DFT results

When Ni2CoPtSi2 (P4mm) is calculated with rev-vdW-DF2, the density of states within about 0.2 eV of the Fermi energy is 0.587 states/eV per atom.
When AuCu6Ge (P-6m2) is calculated with HSE, the calculated E_g is 0.00 eV.
We ran GGA-PBEsol on AgInTe2 (R3m) and found that its average volume per atom is 33.1 A^3/atom. Experiment gives AgInTe2 (I-42d) a volume of 33.02 Å³/atom (diffraction).
When Ba2MgAs2 (Cmc21) is calculated with GGA-PBEsol, the average volume per atom is 31.5 A^3/atom.
We ran M06-2X on HgMgLi2F6 (R3) (+1% uniaxial strain along [0001]) and found that its calculated E_g is 8.57 eV.
When SrPb5Te6 (C2/m) is calculated with optB88-vdW, the average volume per atom is 36.8 A^3/atom.
When MgZnO2 (P-6m2) (+3% biaxial strain in the (10-10) plane, other dimensions held) is calculated with DD-RSH-CAM, the calculated E_g is 4.28 eV. In experiments on Mg0.5Zn0.5O (alloy), the band gap is 4.5 eV (film).
When L12 Cu3Pt (+2.4% biaxial strain in the (001) plane, other dimensions held) is calculated with GGA-PBEsol (remark: without LO-TO splitting), the highest optical phonon frequency at Γ is 216 cm^-1.